DFT results

Task: estimate the HSE06, with the vacuum from r2SCAN+rVV10 result for the (001) surface of SnGeS4 (C2/m).
Answer: ionisation potential at the HSE06 level 7.05 eV and EA (HSE06, most stable surface) 5.13 eV

Task: estimate the r2SCAN+rVV10 result for the (001) surface of CsRh2Sb2 (I4/mmm) (another cut).
Answer: specific surface energy 0.59 J/m²

Q: What does r2SCAN+rVV10 give for Cd3PCl3 (Pm-3m)?
A: The crystallographic density D$_{x}$ is 4.94 g/cm³, the energy relative to competing phases is 58 meV per atom and the E$_{coh}$ per atom is 2.56 eV atom⁻¹.
When Cd3PCl3 (trigonal, P-3) is measured, the density is 4.4 g/cm³ (powder, measured density).

Q: What does LDA give for tetragonal WSi2 (I4/mmm)?
A: The mean atomic volume is 13.1 Å³ per atom.
When it is measured, the volume is 13.48 Å³/atom (diffraction).

Q: What does VASP (r2SCAN) give for silicon doped with gallium to 1×10¹⁵ cm⁻³ under a strain of +0.32%?
A: The E$_{b}$ is 43.2 meV and the freeze-out temp. is 80.1 K.

Task: estimate the RPBE result for Cu3Ag/Rh(111) at −1% strain.
Answer: mean d-band energy -2.10 eV and lowest exchange energy E$_{ex}$ with the second layer 0.53 eV

Q: What does VASP (PBEsol with hybrid band edges) give for ZnTe co-doped with 10^19.42 cm⁻³ As and 10^20.7 cm⁻³ S and grown at 1000 °C with an anion share of 0.37?
A: The log10 p (cm^-3) is 19.41, the acceptor level above the valence band maximum is 0.0495 eV, the decimal logarithm of the compensation charge density in cm⁻³ is 17.86 and the dopant supersaturation is -0.0169 eV.

Q: What does r2SCAN+rVV10 give for triclinic Cr$_{2}$BrCl$_{4}$F (No. 1)?
A: The theoretical lowest direct bandgap is 2.27 eV.

Task: estimate the r2SCAN result for ThCuAu2 (Pmmn).
Answer: magnetization M 0.00 μ_B/atom

Task: estimate the HSE06 defect energies in mass action result for 4H-SiC, doped with 10^17.8 cm⁻³ Al, grown at 1500 °C with anion share 1 and 10^−1 bar of hydrogen, annealed at 1200 °C (remark: hydrogen from H2 or its compound with the anion, whichever gives it the lower chemical potential; an upper limit).
Answer: decimal logarithm of the compensation charge density in cm⁻³ 12

Q: What does r2SCAN give for the (0001) surface of CaNiAl4Si2 (P-3m1) (another cut, no spin)?
A: The specific surface energy is 1.21 J/m².

Task: estimate the r2SCAN result for orthorhombic Ra$_{2}$PdAg (No. 38).
Answer: crystallographic density D$_{x}$ 7.70 g/cm³, E$_{coh}$ per atom 2.81 eV atom⁻¹ and density of states at the Fermi level 0.516 per eV per atom

Task: estimate the r2SCAN result for tetragonal La$_{3}$Fe$_{2}$Si$_{2}$P (No. 139).
Answer: crystallographic density D$_{x}$ 5.49 g/cm³, energy relative to competing phases 77 meV per atom, E$_{coh}$ per atom 5.01 eV atom⁻¹ and density of states at the Fermi level 0.85 per eV per atom

Task: estimate the Quantum ESPRESSO (PBE, unrelaxed) result for ZrN (B$_{1}$) at nitrogen richness 0.5.
Answer: γ$_{avg}$ 1.65 J/m², relative surface area of {100} faces 100 % and mean work function 2.54 eV

Q: What does r2SCAN+rVV10 give for monoclinic CoSbTe (No. 14)?
A: The magnetization M is 0.00 μ_B/atom.

Q: What does an independent-particle absorption spectrum (r2SCAN+rVV10, shifted to HSE06's gap) give for cubic CsSrH$_{3}$ (No. 221) (gap: HSE06, wavelength: 589, thickness: 500)?
A: The theoretical offset of the absorption edge above E$_{g}$ is 0.00 eV, the polarization anisotropy of the absorption onset is 0.00 eV, the abs. coeff. (589 nm) is 0.00 per μm, the theoretical maximum solar cell efficiency for a film 500 nm thick is 0.2 %, the refractive index at a wavelength of 589 nm is 1.77 and the Δn(589 nm) is 0.000.

Q: What does r2SCAN give for MoReP (Pnma)?
A: The formation enthalpy is -0.31 eV atom⁻¹.

Q: What does r2SCAN+rVV10 give for rhombohedral PbMg(BO$_{3}$)$_{2}$ (No. 148)?
A: The mean atomic volume is 10.0 Å³ per atom.

Task: estimate the r2SCAN+rVV10 result for rhombohedral CaPb(BO$_{3}$)$_{2}$ (No. 148).
Answer: mean atomic volume 11.5 Å³ per atom

Task: estimate the PBE result for trigonal CoO$_{2}$ (No. 164).
Answer: mean atomic volume 12.0 Å³ per atom
As measured, CoO2 (Cm) has a volume of 10.12 Å³/atom (diffraction).

Q: What does PBE give for the (112) surface of LaNiAsO (P4/nmm) (no spin)?
A: The work function Φ is 3.46 eV.

Task: estimate the DFT code (PBEsol) result for Si: the Si(001) surface with 2 N, 1 O and 1 H added, and 1 Si removed, structure e4631d.
Answer: E − E$_{start}$ -1.26 eV

Task: estimate the r2SCAN result for Ba2CeO4 (Pbam).
Answer: crystallographic density D$_{x}$ 6.12 g/cm³, energy relative to competing phases -11 meV per atom and E$_{coh}$ per atom 6.02 eV atom⁻¹

Q: What does r2SCAN give for orthorhombic Bi$_{2}$UO$_{6}$ (No. 71)?
A: The magnetization M is 0.00 μ_B/atom.